Computed values

We ran PBE+D3(BJ) on WMoS2Te2 (P-6m2) (+2.25% shear strain between [11-20] and [0001]) and found that its lowest optical-branch frequency at the BZ center (negative for an imaginary mode) is 28.51 cm⁻¹.
When MgCdZn$_2$O$_4$ (Pm) is calculated with MACE-MPA-0 (machine-learned potential), the lowest optical-branch frequency at the BZ center (negative for an imaginary mode) is 46.97 cm⁻¹.
We ran PBE+D3(BJ) on GaAlSb$_2$ (P3m1) and found that its lowest optical-branch frequency at the BZ center (negative for an imaginary mode) is 40.48 cm⁻¹.
When AgMg (R-3m) is calculated with PBEsol, the lowest optical-branch frequency at the BZ center (negative for an imaginary mode) is 121.5 cm⁻¹.
When Ta$_2$Si (I4/mcm) is calculated with MACE-MPA-0 (machine-learned potential), the lowest optical-branch frequency at the BZ center (negative for an imaginary mode) is 89.27 cm⁻¹.
When Ga2AlN2As (P3m1) is calculated with PET-OMat-S (machine-learned potential), the lowest optical-branch frequency at the BZ center (negative for an imaginary mode) is 86.85 cm⁻¹.
When VW3 (Cmmm) is calculated with PET-OMat-S (machine-learned potential), the lowest optical-branch frequency at the BZ center (negative for an imaginary mode) is 96.21 cm⁻¹.
We ran PBE+D3(BJ) on an atomically thin sheet of GaS (uniaxially strained in-plane by +1%, normal to a shortest lattice vector) and found that its lowest optical-branch frequency at the BZ center (negative for an imaginary mode) is 70.17 cm⁻¹.
We ran PBEsol on SrZn$_2$P$_2$ (P-3m1) (sheared by +4.5% between the [11-20] and [0001] axes) and found that its lowest optical-branch frequency at the BZ center (negative for an imaginary mode) is 82.10 cm⁻¹.
Measurements on PbSO3 (P21/m) find a refractive index of 2.052 (at 589 nm, immersion liquids). When scotlandite (PbSO$_3$) is calculated with PBEsol, the lowest optical-branch frequency at the BZ center (negative for an imaginary mode) is 52.11 cm⁻¹, the mean high-frequency relative permittivity is 4.565 and the n$_∞$ (orientational average) is 2.137.
When FeCo$_2$Ni (C2/m) is calculated with EAM (force field), the lowest optical-branch frequency at the BZ center (negative for an imaginary mode) is 122.0 cm⁻¹.
When InAl$_5$P$_6$ (Cm) is calculated with PET-OMat-S (machine-learned potential), the lowest optical-branch frequency at the BZ center (negative for an imaginary mode) is 60.24 cm⁻¹.